- V [Im-3m]: BEEF-vdW longitudinal wave velocity v_l 6.02 km s⁻¹, transverse sound speed c_T 2.31 km s⁻¹, Θ_D 321 K; vs observed: longitudinal speed of sound = 6.027 km/s (298 K, quasi-isotropic), transverse speed of sound = 2.78 km/s (polycrystal, 293 K), Debye temperature = 380 K (bcc, calorimetric)
- L12 IrMn3 [Pm-3m]: r²SCAN+rVV10 cell parameter a 3.800 Å; vs observed: a = 3.78 Å (L12 (AuCu3 type))
- scheelite-type CaMoO4 [I41/a]: DFT (LDA) (remark: of the electrons alone, at long wavelengths) optical refractive index 2.06, Δn 0.0161; vs observed: refractive index = 1.97 (powellite, at 589 nm, anisotropic crystal), size of the birefringence = 0.011 (powellite, at 589 nm)
- orthorhombic YF3 [Pnma]: r²SCAN0 enthalpy of formation -4.61 eV atom⁻¹; vs observed: formation enthalpy = -1718.4 kJ/mol (298 K)
- GdAs [Fm-3m]: r²SCAN0 enthalpy of formation -1.83 eV atom⁻¹; vs observed: formation enthalpy = -74.4 kcal/mol (NaCl structure)
- hexagonal Laves phase Al2Hf: r²SCAN-L cell parameter a 5.216 Å, c-axis length 8.629 Å; vs observed: a = 5.241, c = 8.674 Å (powder X-ray diffraction)
- orthorhombic V2C: B3LYP mean atomic volume 10.8 Å3/atom; vs observed: volume = 10.99 Å³/atom (diffraction)
- BiPdEr [F-43m]: SCAN B_0 96 GPa
- C15 Zn2Hf [Fd-3m]: DFT-r2SCAN mean atomic volume 16.1 Å3/atom; vs observed: volume = 16.34 Å³/atom (diffraction)
- rock-salt RbBr [Fm-3m], on the r2SCAN+rVV10 structure: G0W0@PBE calculated smallest valence-to-conduction band separation at the same k-point 7.13 eV; vs observed: band gap = 7.2 eV
- Rb2Zn3Se4O12 [P21/c], geometry optimized with r2SCAN: HLE17 calculated band gap E_g 5.03 eV
- B2 AlRu: rev-vdW-DF2 polycrystalline shear modulus G 108 GPa, isotropic Young's modulus 277 GPa, Poisson coefficient ν in the isotropic approximation 0.281, elastic constant C11 327 GPa, elastic constant C12 154 GPa, elastic constant C13 154 GPa; vs observed: shear modulus = 106 GPa (polycrystal, experimental column of Table 8), Young's modulus = 267 GPa (B2), Poisson's ratio = 0.28 (polycrystal, experimental column of Table 8)